PBE gives antifluorite potassium sulfide(111) (thickness t = 8.6 Å) a computed minimum direct band gap of 2.104 eV.

PBE gives the neutral point defect Fe_{Sb} in filled skutterudite Fe4LaSb12 (34-atom supercell, elemental reference states) a defect formation energy of 2.4 eV.

PBEsol gives a (100) film of alumina (Al2O3) (ca. 12 Å thick, outermost aluminum exchanged for gallium) an IP of 7.2 eV.

HSE06 gives 2H-CuGaO2 [P63/mmc] a computed energy band gap of 2.3 eV. As measured, CuGaO2 (delafossite) has an optical gap of 3.6 eV (direct absorption edge).

LDA gives the (001) face of europium monoxide (EuO) [Fm-3m] (thickness t = 5.1 Å) (remark: doubtful) an electronic density of states near the Fermi level (within about 0.2 eV) of 0.377 states/eV per atom and a spin polarisation of the electronic states near the Fermi level of 97.88 %.

Stillinger-Weber (force field) gives zinc-blende CdS [F-43m] a volume of 25 Å³ per atom. Experiment gives it a volume of 24.81 Å³/atom (diffraction).

PBEsol gives ordered Sn1.5Ge0.5C [P3m1] a cell parameter a of 3.730 Å and a c of 9.718 Å.

PBEsol gives the neutral point defect V_{Al} (next to 8 Al and 4 Mg) in intermetallic MgAl3 [Cmmm] (Mg-rich limit, 32-atom supercell) a defect formation energy of 1.0 eV.

PBE gives the (10-10) face of copper hydride (CuH) [P6_3mc] (thickness t = 7.3 Å) an IP of 4.4 eV.

PBE gives the point defect O_{N} (site 2 of 4) in titanium molybdenum nitride TiMoN2 [P3m1] (O doping level: 25%) (remark: doubtful) a total magnetic moment per cell of 0.000 μ_B.

r²SCAN+rVV10 predicts that the (010) face of scandium vanadium boride ScVB2 [P2_1/m] (thickness t = 7.6 Å) has an electronic density of states near the Fermi level (within about 0.2 eV) of 0.661 states/eV per atom.

PBEsol predicts that the (100) face of niobium molybdenum silicide NbMoSi4 [Cmmm] (thickness t = 9.2 Å) has a computed energy band gap of 0.0 eV.

PBE+D3 predicts that TeS2 [C2] (remark: doubtful: it includes the strain energy of another functional's geometry) has a ΔH_mix from the P3121 end members S and Te of 50.03 meV/atom.

MACE-MPA-0 (machine-learned potential) gives the point defect Zr_{Ti} in ordered inverse spinel zinc orthotitanate (substituted fraction x = 1/4) a substitutional energy of -0.4 eV.

PBEsol gives ordered PdGe0.5Si0.5(100) [Pmn2_1] (thickness t = 5.2 Å) a surface formation energy of 1.4 J m-2.

HSE06@PBE predicts that Cd3SSe2 [Imm2] has a computed minimum direct band gap of 1.488 eV.

PBE+D2 predicts that ZrNBr [Pmmn] has a computed minimum direct band gap of 1.811 eV.

r²SCAN predicts that Al2CS(11-20) [R3m] (thickness t = 6.9 Å) has an IP of 5.0 eV.

PBE gives the point defect Pd_{Cu} in copper cobalt bismuth oxide CuCo2BiO4 [P-1] (substituted fraction x = 1/4) (remark: doubtful) an electronic density of states near the Fermi level (within about 0.4 eV) of 0.326 states/eV per atom.

r²SCAN gives the tantalum tungsten molybdenum silicide TaWMo2Si8 [Pmmm] an electronic density of states near the Fermi level (within about 0.4 eV) of 0.200 states/eV per atom.

LAK gives a (110) film of indium arsenide (InAs) (ca. 9 Å thick, outermost arsenic exchanged for antimony) an IP of 4.6 eV.

MACE-MPA-0 (machine-learned potential) gives AuCuSn2 [P-3m1] a formation energy of -0.1 eV per atom.

PBE gives Ge3C [P3m1] a volume of 18 Å³ per atom.

PBE predicts that the neutral point defect V_{P} (site 3 of 5) in ordered In0.6Al0.4P [Cm] (supercell of 30 atoms) has an average displacement of first-nearest-neighbor atoms away from the defect site of -0.096 Å and a maximum host-atom displacement of 0.367 Å.

PBE predicts that the neutral point defect V_{Zn} in zinc silicate-II (supercell of 28 atoms) has an average displacement of first-nearest-neighbor atoms away from the defect site of 0.111 Å and a maximum host-atom displacement of 0.121 Å.

r²SCAN predicts that GeNiPdSi(100) [Pmn2_1] (thickness t = 5.0 Å) has a workfunction of 4.5 eV.

r²SCAN+D3(BJ) gives C2HfSi2Zr3 [Pm] (remark: doubtful: it includes the strain energy of another functional's geometry) a formation energy of -0.5 eV per atom.

LDA gives Pd3P [Pnma] an electronic density of states near the Fermi level (within about 0.4 eV) of 0.379 states/eV per atom.

SevenNet-l3i5 (machine-learned potential) predicts that COV2 [R-3m] has a softest optical mode frequency at q = 0 (negative if unstable) of 240.4 cm^-1.

PBEsol predicts that the (10-10) surface of δ′-NbN [P63/mmc] (10.3 Å film) has a workfunction of 3.8 eV. In experiments on NbN (phase not stated), the work function is 3.92 eV.

LDA predicts that the (11-20) surface of AgInS2 [P3m1] (6.1 Å film) has an IP of 5.6 eV.

SCAN predicts that the point defect P_{Si} (next to 4 Si) in ordered Sn0.25Si0.75 [R3m] (substituted fraction x = 1/21) (remark: doubtful: the moment doesn't fit the electron count, so bands are partly filled on this k-mesh) has a total magnetic moment per cell of 0.555 μ_B and a largest local spin magnetic moment μ_spin of 0.023 μ_B.